DFT results

With DFT-PBEsol, we obtain for FeAl (iron monoaluminide) in #221 a volume per atom of 11.5 Å³/atom. In the lab, FeAl (Pm-3m) shows a volume of 12.32 Å³/atom (diffraction).
With r2SCAN+D3, we obtain for Na2Zn3(SeO3)4 in C2/c a volume per atom of 13.8 Å³/atom. In experiments on Na2Zn3(SeO3)4 (C2/c), the volume is 14.16 Å³/atom (293 K, diffraction).
With r2SCAN-L, we obtain for Th3P4-type Nd3Te4 a volume per atom of 31.2 Å³/atom. In the lab, it shows a volume of 29.95 Å³/atom (diffraction).
Calculations on rock-salt yttrium nitride with optB86b-vdW yield a volume per atom of 14.5 Å³/atom. In experiments on it, the volume is 14.50 Å³/atom (diffraction).
Calculations on Lu5Sn3 intermetallic in #193 with MS2 yield a volume per atom of 25.2 Å³/atom.
With BEEF-vdW, we obtain for LaB6 (lanthanum hexaboride) in #221 a volume per atom of 10.3 Å³/atom. Experiment gives it a volume of 10.26 Å³/atom (diffraction).
With SCAN, we obtain for defect chalcopyrite zinc thiogallate a volume per atom of 20.8 Å³/atom.
Calculations on Bi2MnTe4 in R-3m with DFT (LDA) yield a volume per atom of 29.4 Å³/atom. Experimentally, Bi2MnTe4 (R-3m) has a volume of 31.69 Å³/atom (diffraction).
Calculations on AlB2-type chromium diboride with B3LYP yield a volume per atom of 8.1 Å³/atom. In the lab, it shows a volume of 7.82 Å³/atom (diffraction).
Calculations on LiIO3 in P63 with DFT-r2SCAN yield a volume per atom of 13.4 Å³/atom. Experiment gives it a volume of 13.44 Å³/atom (diffraction).
With vdW-DF3-opt2, we obtain for C15 ZrV2 in #227 a volume per atom of 16.1 Å³/atom. When ZrV2 (Fd-3m) is measured, the volume is 17.09 Å³/atom (diffraction).
Calculations on B2 TiNi in Pm-3m with revPBE+D3 yield a volume per atom of 12.8 Å³/atom. Experiment gives TiNi (P21/m) a volume of 13.73 Å³/atom (diffraction).
With DFT-r2SCAN, we obtain for Zn2GeO4 in R-3 a volume per atom of 13.3 Å³/atom. Experimentally, it has a volume of 13.41 Å³/atom (diffraction).
Calculations on LuCo3 intermetallic in #166 with PBE0 yield a volume per atom of 15.0 Å³/atom.
With PET-MAD (a learned potential that was trained on r2SCAN), at its own relaxed structure and not DFT's, we obtain for smithsonite (zinc carbonate) a volume per atom of 9.3 Å³/atom. In the lab, it shows a volume of 9.39 Å³/atom (diffraction).
With DFT-PBEsol, we obtain for cesium mercury iodide (Cs2Hg3I8) in #8 a volume per atom of 44.8 Å³/atom. Measurements on it find a volume of 45.23 Å³/atom (294 K, diffraction).